Calculated properties

crystal	symmetry	system	functional	remark	result	measured
tetragonal U3Si	-	-	PET-OMat-S (machine-learned potential)	-	volume 19 Å³ per atom	volume = 19.77 Å³/atom (diffraction)
CaPbY4O8	F-43m	-	hybrid DFT (HSE06)	-	computed band gap 4.2 eV	-
Na2ScInCl6	R3	+0.75% axial strain in the [1-100] direction	DFT (PBEsol)	-	energy relative to the unstrained cell 0.049 meV/atom; uniaxial stress, positive in tension 0.118 GPa	-
Ti2PdAg	Fm-3m	-	DFT (PBEsol)	-	formation energy -0.2 eV per atom	-
ordered Mg0.2Zn0.8S0.6Se0.4	R3m	-	hybrid DFT (HSE06)	-	electron effective mass 0.18 electron masses	-
Ga3Al2P4Sb	R3m	-	hybrid DFT (HSE06)	doubtful: it includes the strain energy of another functional's geometry	formation energy -0.5 eV per atom	-
AlO	Imm2	-1% equibiaxial strain in (010)	hybrid DFT (HSE06)	doubtful	electron effective mass 0.66 electron masses	-
KUF6	R-3	-	N12	without LO-TO splitting	highest zone-center phonon 598 cm⁻¹	-